First-principles data

Ag1 Ga1 Hg2 Te4 (I-42m, no. 121)
functional: HSE06
calculated least direct gap: 0.60 eV
calculated band gap with spin-orbit coupling: 0.32 eV

Tl2TeS4 (C2/m)
functional: HSE06
calculated least direct gap: 1.52 eV

Ho1 In1 Te2 (R-3m, no. 166)
functional: HSE06
remark: 4f levels left out
calculated least direct gap: 1.31 eV

O9 Pr3 Re2 (P-1, no. 2)
functional: HSE06
remark: 4f levels left out
calculated least direct gap: 1.26 eV
calculated band gap with spin-orbit coupling: 1.15 eV

O24 Sc11 Ta3 (P1, no. 1)
functional: HSE06
calculated least direct gap: 5.48 eV
calculated band gap with spin-orbit coupling: 5.43 eV

Cu1 Ga1 Mg2 Se4 (I-42m, no. 121)
functional: r2SCAN+rVV10
calculated least direct gap: 1.45 eV

Bi1 O6 Pr3 (Ia-3, no. 206)
functional: HSE06
remark: 4f levels left out
calculated least direct gap: 3.52 eV

Cr1 Mo1 O4 (Cmmm, no. 65)
functional: r2SCAN
calculated least direct gap: 0.85 eV

Cl6 Cs2 Zr1 (Fm-3m, no. 225)
functional: HSE06
calculated least direct gap: 4.97 eV
calculated band gap with spin-orbit coupling: 4.92 eV
experiment: Cl6 Cs2 Zr1 (Fm-3m): optical gap = 4.77 eV (nanostructure, UV-visible absorption onset)

B1 Cu2 In1 Se4 (I-4, no. 82)
functional: HSE06
calculated least direct gap: 1.76 eV
calculated band gap with spin-orbit coupling: 1.67 eV

Ba4 Mg1 N6 Si2 (Fddd, no. 70)
functional: HSE06
calculated least direct gap: 2.75 eV
density: 5.22 g/cm³
energy above competing phases: -17 meV/atom

BaTiTeO6 (P-31c)
functional: HSE06
calculated least direct gap: 4.27 eV